WRb2O4 in C2/m, No. 12, +2.25% biaxial strain in the (001) plane; DFT-PBEsol; volume 21 Å³ per atom; vs experiment: unstrained WRb2O4 (C2/m): volume = 20.38 Å³/atom (diffraction)
Ru6ThLaB4 in P6/mmm, No. 191, -1% biaxial strain in the (10-10) plane; DFT-r2SCAN; volume 13 Å³ per atom
ordered In0.25Al0.75As in P-43m, No. 215, +1.5% uniaxial strain along [001]; PET-OMAD-S (machine-learned potential); volume 24 Å³ per atom
Bi2PrO4I in P4/mmm, No. 123, +0.5% uniaxial strain along [100]; DFT-PBEsol; volume 19 Å³ per atom; vs experiment: unstrained Bi2PrO4I (P4/mmm): volume = 18.94 Å³/atom (diffraction)
Sn3Ge3N8 in C2, +1% uniaxial strain along [100]; PET-OMAD-S (machine-learned potential); volume 13 Å³ per atom
trigonal Te in P3121; PBE+D3; volume 34 Å³ per atom; vs experiment: volume = 33.77 Å³/atom (diffraction)
GaBP2 in P3m1, No. 156; revPBE; volume 17 Å³ per atom
C2Si3 in R-3m, No. 166; DFT (LDA); volume 11 Å³ per atom